Calculated properties

| Compound | Space group | Case | Theory | Remark | Result | measured |
|---|---|---|---|---|---|---|
| EuGe2-type CaSi2(11-20) | - | 3.9 Å thick | PET-MAD-S 1.6 (machine-learned potential) | - | surface energy 0.88 J/m^2 | - |
| V2FePd | P4/mmm | - | PET-OMat-S (machine-learned potential) | - | compression modulus 196 GPa | - |
| NSr2 | R-3m | - | r2SCAN+D3(BJ) | - | electronic density of states near the Fermi level (within about 0.2 eV) 0.288 states/eV per atom; Fermi-surface average of vF 5.124 10⁵ m/s | - |
| Al3As7Ga4 | Cm | - | GGA-PBE | - | a 17.71 Å; unit-cell parameter b 4.073 Å; c-axis lattice parameter 9.963 Å | - |
| ordered Mg0.2Cd0.6Zn0.2Te(11-20) | R3m | 6.8 Å thick | GGA-PBEsol | - | E_vac − E_CBM 3.63 eV | - |
| YNbO4 | P2/c | neutral O vacancy (3-fold site), 24-atom cell | GGA-PBEsol | doubtful: the result may have an error that comes from the set-up or the analysis | average outward movement of the atoms coordinating the defect site -0.143 Å | - |
| F2Sr | - | (110) surface slab, ~8 Å thick | GGA-PBEsol | - | a 4.071 Å; unit-cell parameter b 5.758 Å; nearest-neighbor distance averaged over all atoms 2.414 Å; z_max − z_min of the atomic positions 6.074 Å | - |
| ordered W0.25Mo0.75N | P-3m1 | C_i^×, 32-atom supercell | GGA-PBEsol | - | electronic density of states near the Fermi level (within about 0.4 eV) 0.388 states/eV per atom | - |
| PtPdSi2 | Pmc21 | (010) surface, 11.9 Å film | LDA | - | nearest-neighbor distance averaged over all atoms 2.378 Å; slab thickness between the outermost nuclei 10.60 Å; minimum nearest-neighbour distance 2.342 Å | - |
| TiCuAl4 | P4/nmm | (100) surface, 6.1 Å film | LDA | doubtful: it includes the strain energy of another functional's geometry | surface energy 1.25 J/m^2 | - |
| C7Sn | P-43m | Sb_Sn, on 1 of 4 sublattice sites | GGA-PBE | - | substitution energy E_sub 1.18 eV | - |
| AlHO2 | Cmc2_1 | - | PBE+D3 | - | volume per atom 8.0 Å3/atom | volume = 8.16 Å³/atom (diffraction) |
| OZn | - | (10-10) surface slab, ~14 Å thick | HSE06@PBE | - | calculated E_gap 2.46 eV | - |
| Mg2O8Sn3(100) | C2/m | 9.9 Å thick | GGA-PBEsol | - | calculated E_gap 2.64 eV | - |
| FeMnNi2(110) | Pmmm | 8.0 Å thick | MEAM (force field) | not the ground state | surface energy 1.74 J/m^2 | - |
| NaTl-type LiCd | Fd-3m | (111) surface, 3.9 Å film | WC | doubtful: it includes the strain energy of another functional's geometry | surface energy 0.58 J/m^2 | - |
| In2PSb | P3m1 | - | GGA-PBE | - | lowest optical phonon frequency at Γ (imaginary shown as negative) 39.29 cm⁻¹ | - |
| BaO6PbZr2 | Pmm2 | - | r²SCAN | - | a 4.188 Å; unit-cell parameter b 8.370 Å; c-axis lattice parameter 4.221 Å; volumetric mass density 6.990 g/cm³; nearest-neighbor distance averaged over all atoms 2.191 Å; mean Pb–neighbor distance (4 nearest neighbors) 2.533 Å | - |
| BaO6RuSrZr | Cm | - | r²SCAN | - | largest on-site spin moment 1.504 Bohr magnetons | - |
| B2 RuTi | Pm-3m | (110) surface, 12.9 Å film | GGA-PBEsol | - | electronic density of states near the Fermi level (within about 0.2 eV) 0.624 states/eV per atom | - |
| rock-salt YSe | Fm-3m | (001) surface, 14.2 Å film | GGA-PBEsol | - | workfunction 2.81 eV | - |
| ordered Sc0.8In0.2N(110) | I4/mmm | 9.1 Å thick | r2SCAN+D3(BJ)-ATM | - | E_vac − E_CBM 2.70 eV | - |
| C14 Al2Zr | - | V_Al^× (site 2 of 2), aluminum-rich, 36 atoms/cell | LAK | doubtful: it includes the strain energy of another functional's geometry | E_form 2.37 eV | - |
| CHf2N3Ti2(11-20) | R-3m | 4.7 Å thick | optB88-vdW | - | electronic density of states near the Fermi level (within about 0.2 eV) 0.546 states/eV per atom | - |
| rock-salt ScN | Fm-3m | (110) surface, 11.1 Å film | RPBE | - | workfunction 2.55 eV | - |
| ordered In0.4Ga0.4Al0.2P(010) | Imm2 | 7.9 Å thick | GGA-PBEsol | - | ionization potential (IP) 5.28 eV | - |
| Ge2Si | C2/m | - | GLLB-SC | - | calculated E_gap 0.85 eV | - |
| LaY2NbO7 | Cmcm | - | GGA-PBE | - | mean Y–neighbor distance (4 nearest neighbors) 2.277 Å | - |
| ordered CdSe0.5Te0.5 | P3m1 | - | PBE0@PBE | - | calculated E_gap 1.54 eV | - |
| orthorhombic PtSi | Pnma | (001) surface, 6.0 Å film | GGA-PBE | - | workfunction 4.70 eV | PtSi (Pnma): work function = 5.4 eV (300 K) |
| Al2CuN4Si | P-6m2 | - | GGA-PBEsol | - | a 3.165 Å; c-axis lattice parameter 9.117 Å | - |
| TiSiC2 | R3m | neutral Si-on-Ti antisite, 28-atom cell | GGA-PBE | - | average outward movement of the atoms coordinating the defect site -0.105 Å; largest displacement magnitude among host-lattice atoms 0.134 Å | - |